| crystal | space group | system | method | remark | result | measured |
|---|---|---|---|---|---|---|
| kieserite-type MgH2SeO5 | C2/c | - | GGA-PBEsol | - | mean distance d_avg of the 4 nearest atoms from the Se site 1.653 Å | - |
| tetragonal strontium titanium trioxide | - | +1% uniaxial strain along [001] | PET-OMat-S (machine-learned potential) | without LO-TO splitting | highest-frequency Γ mode without LO–TO splitting 785 1/cm | unstrained SrTiO3 (cubic perovskite, Pm-3m): highest zone-centre phonon 546.1 cm⁻¹ (single crystal, 300 K, FTIR reflectivity) |
| half-Heusler YPdSb | F-43m | - | GW (G0W0 from PBE) | - | theoretical minimum direct band gap 1.323 eV | - |
| La2VRuO6 | P4/mmm | - | DFT-LDA | not the ground state; doubtful | density of states within about 0.2 eV of the Fermi energy 0.511 states/eV per atom | - |